Within revPBE, α-Ti in P6₃/mmc, hexagonal (remark: without LO-TO splitting) is found to have a maximum zone-center phonon frequency (no LO-TO splitting) of 172 cm-1.
Within GGA-PBE, cubic Ba₂Si in Fm-3m, cubic (remark: without LO-TO splitting) is found to have a maximum zone-center phonon frequency (no LO-TO splitting) of 156 cm-1.
Within PW91, zinc-blende WN is found to have an E_form of 0.14 eV/atom. In the lab, WN (phase not stated) shows a formation enthalpy of -24 kJ/mol.
Within HSE06@PBE, tetragonal HfSn₃O₈ in I-42m, tetragonal is found to have a calculated direct band gap of 3.635 eV.
Within GGA-PBE, a freestanding sheet of WHfTe₄ (ε_biax = +1% in plane) is found to have a work function φ of 5.07 eV.
orthorhombic Ge₅Si in Imm2, orthorhombic (biaxial ε_∥ = +0.5%, (001) plane) was studied in GFN1-xTB (tight binding), where its energy difference ΔE with respect to the unstrained lattice equals 0.385 meV/atom and its average in-plane stress (σ_xx + σ_yy)/2 (tensile > 0) equals 0.523 GPa.
Within r2SCAN+rVV10, GeSe in Pnma (on the lattice of GeS) is found to have an isotropic shear modulus μ (Hill approximation) of 31.35 GPa, a VRH Young's modulus of 78.40 GPa and a Poisson's ratio from the Hill-averaged bulk and shear moduli of 0.251.
Within B3LYP, trigonal MgSnN₂ in P3m1, trigonal is found to have a calculated direct band gap of 1.143 eV. When MgSnN2 (alloy, Fm-3m) is measured, the band gap is 2.3 eV.
monoclinic Mg₃CdZn₂O₆ in Cm, monoclinic was studied in MACE-MPA-0 (machine-learned potential), where its bulk modulus B_0 equals 110 GPa.
Within PBE+D3(BJ), orthorhombic NbW₃S₈ in Pmm2, orthorhombic (biaxial ε_∥ = -1%, (010) plane) (remark: doubtful) is found to have a DOS near E_F (about ±0.4 eV) of 0.234 states/eV per atom.
orthorhombic Pd₃AuCu₄ in Pmm2, orthorhombic (ε = -3% along [001], all other strain components zero) was studied in GGA-PBEsol (remark: doubtful: the k-mesh, or the interpolation on it, may be too coarse), where its DOS near E_F (about ±0.2 eV) equals 0.409 states/eV per atom.
Within DFT-LDA, hexagonal Pd₃Ni₃GeSi₂ in P-6, hexagonal is found to have a DOS near E_F (about ±0.2 eV) of 0.249 states/eV per atom.
Within rev-vdW-DF2, orthorhombic TaMo₃S₈ in Imm2, orthorhombic (biaxial ε_∥ = -0.75%, (010) plane) is found to have a DOS near E_F (about ±0.4 eV) of 0.283 states/eV per atom, an energy difference ΔE with respect to the unstrained lattice of 1.898 meV/atom and an average in-plane stress (σ_xx + σ_yy)/2 (tensile > 0) of -2.033 GPa.
Within GGA-PBEsol, orthorhombic Ba₂BiTaO₆ in Pmm2, orthorhombic is found to have a calculated band gap E_g of 1.85 eV. As measured, Ba2BiTaO6 (R-3) has a band gap of 3.2 eV (film, 40 nm, optical absorption).
Ga-jadeite (NaGaSi₂O₆) (ε = +2.25% along [100], all other strain components zero) was studied in HSE06@PBE, where its calculated direct band gap equals 5.778 eV.
Within r²SCAN, cubic YCd₃ in Fm-3m, cubic is found to have a DOS near E_F (about ±0.2 eV) of 0.302 states/eV per atom and an avg. Fermi velocity v_F of 9.021 10⁵ m/s.